formula, space group, system, expt., method, remark, result
Fe2Te3Se, Pm, "neutral Se-on-Te antisite (site 2 of 3), 24-atom cell", -, GGA-PBEsol, -, DOS within ~0.4 eV of E_F 0.326 states/eV per atom
ClHMnO, "Cmc21, No. 36", "point defect Zn_Mn, 1 in 8", -, GGA-PBEsol, -, M_tot per cell 5 μB; highest spin magnetic moment among all atomic sites 4.245 μB
AgF6RhTl, "P312, No. 149", "point defect Tl_i^{0}, 27-atom cell", -, HSE12, -, M_tot per cell 2 μB; highest spin magnetic moment among all atomic sites 0.425 μB
CoIr, "R3m, No. 160", -, -, PBEsol+DMFT, not the ground state, largest screened d-shell local moment in the paramagnetic phase 0.837 μB; largest instantaneous d-shell moment m_inst 1.650 μB
Ga3In4Sb7, "I-4m2, No. 119", "point defect Al_Ga (site 2 of 2), 1 in 6", -, r²SCAN, -, lattice constant a 4.505 Å; unit cell dimension c 44.79 Å; mean distance between the dopant and its 4 nearest neighbours 2.706 Å; ΔV_atom/V_atom 0.134 %
Al3Ga2In2P7, "R3m, No. 160", "point defect V_Ga^{0} (site 2 of 2), 42-atom cell", -, mBEEF, "doubtful: the moment doesn't fit the electron count, so bands are partly filled on this k-mesh", M_tot per cell 2.111 μB; highest spin magnetic moment among all atomic sites 0.300 μB
Mn2FeAl, Fm-3m, -, -, PBEsol+DMFT, not the ground state, largest screened d-shell local moment in the paramagnetic phase 2.067 μB; largest instantaneous d-shell moment m_inst 2.653 μB
GeHgSe (110) surface, "Pmn21, No. 31", 13.3 Å film, -, GGA-PBEsol, -, surface formation energy 0.25 J/m^2
Sc2SeSi (11-20) surface, "R-3m, No. 166", 3.8 Å film, -, HSE12s, doubtful: this k-mesh is coarse for a metal, electron affinity χ 3.69 eV
AgCu3, R-3m, "(11-20) surface, 4.0 Å film", -, BEEF-vdW, -, DOS within ~0.2 eV of E_F 0.333 states/eV per atom
Cr2NiPd6, "Fmmm, No. 69", -, -, GGA-PBEsol, not the ground state; without LO-TO splitting, top zone-centre optical mode 261 cm-1
Fe6Ga6Mn, "Immm, No. 71", -, -, LDA, -, DOS within ~0.4 eV of E_F 0.538 states/eV per atom; degree of spin polarisation around E_F -33.54 %; highest spin magnetic moment among all atomic sites 3.730 μB
Ag2AlCuSe4, "I-4, No. 82", "point defect Se_Ag^{0} (site 1 of 2), 32-atom cell, from the pure elements", -, GGA-PBEsol, -, formation enthalpy 0.76 eV
Y6Al2O, Fm-3m, "(111) surface, 21.8 Å film", -, GGA-PBEsol, -, theoretical VBM–CBM gap 0.00 eV
GeSc4Se3, "I4/mmm, No. 139", "point defect N_i^{0}, 32-atom cell, from the pure elements", -, vdW-DF-C09, doubtful: it includes the strain energy of another functional's geometry, formation enthalpy -0.75 eV
C2ScSe2Y3, "P3m1, No. 156", -, -, HSE, -, lattice constant a 3.694 Å; unit cell dimension c 12.99 Å; crystallographic density D_x 5.341 g cm⁻³; average nearest-neighbor distance 2.581 Å; shortest interatomic contact 2.443 Å
MgZr, -, "thin film exposing the (001) face, about 10 Å thick ({100} on the underlying cubic axes), with Zn for the outermost Mg", -, EV93, -, theoretical VBM–CBM gap 0.00 eV
Ag14AuZn, "Amm2, No. 38", "point defect V_Ag^{0} (site 3 of 7), 32-atom cell, from the pure elements", -, GGA-PBEsol, -, formation enthalpy 0.86 eV
Li2SnS3, C2/c, "neutral Sn vacancy (site 2 of 2), 24-atom cell", -, r2SCAN+rVV10, -, M_tot per cell 4 μB; highest spin magnetic moment among all atomic sites 0.434 μB
K2Mg2O7Si2, "P-31m, No. 162", "point defect V_Mg^{0}, 39-atom cell", -, r²SCAN, -, M_tot per cell 2 μB; highest spin magnetic moment among all atomic sites 0.220 μB
As2Li3Y, -, "thin film exposing the (10-10) face, about 11 Å thick (on the ordered crystal's own axes), with In for the outermost Li", -, vdW-DF-cx, -, workfunction 4.65 eV
WSn3S4Se4, R3m, "Cl substituting for S (next to 3 Sn), 1 in 8", -, GGA-PBEsol, -, energy of substitution -1.29 eV
FeMn3 (100) surface, "I4/mmm, No. 139", 8.7 Å film, -, MEAM (force field), -, surface formation energy 1.76 J/m^2
HfNb2TiO8, Imm2, "(100) surface, 10.1 Å film", -, SCAN+rVV10, doubtful: it includes the strain energy of another functional's geometry, surface formation energy 1.07 J/m^2
CrO4Tm, "I41/amd, No. 141", -, "a = 7.032, c = 6.181 Å (diffraction)", GGA-PBEsol, -, lattice constant a 7.087 Å; unit cell dimension c 6.147 Å; crystallographic density D_x 6.131 g cm⁻³; average nearest-neighbor distance 1.774 Å; shortest interatomic contact 1.671 Å
AlCl4Ga, "P21/c, No. 14", -, -, r2SCAN+rVV10, -, lattice constant a 7.113 Å; length of lattice vector b 9.399 Å; unit cell dimension c 11.77 Å; interaxial angle β in the conventional cell 127.1 °
Al2Fe3Si3, "P-1, No. 2", "point defect Co_Al (15-fold site), 1 in 8", -, LMBJ, "doubtful: the moment doesn't fit the electron count, so bands are partly filled on this k-mesh", M_tot per cell 3.703 μB; highest spin magnetic moment among all atomic sites 1.977 μB
HLaO, "R-3m, No. 166", "point defect V_H^{0}, 24-atom cell, from the pure elements", -, PBEsol+D3, doubtful: it includes the strain energy of another functional's geometry, formation enthalpy 1.52 eV
AlB2, "P6/mmm, No. 191", "point defect Si_Al, 1 in 8", -, SevenNet-0 (machine-learned potential), -, energy of substitution 2.05 eV
Co2Ir (100) surface, "C2/m, No. 12", 8.9 Å film, -, r²SCAN, -, average nearest-neighbor distance 2.423 Å; distance between the top and bottom atomic planes of the slab 7.840 Å; shortest interatomic contact 2.307 Å
Cd5S2SeTe2 (010) surface, "Cm, No. 8", 6.5 Å film, -, GGA-PBEsol, -, ionization potential 5.52 eV
Ge3I5La6, "P-1, No. 2", "point defect V_I^{0} (site 1 of 3), 28-atom cell, from the pure elements", -, GGA-PBEsol, -, formation enthalpy 3.57 eV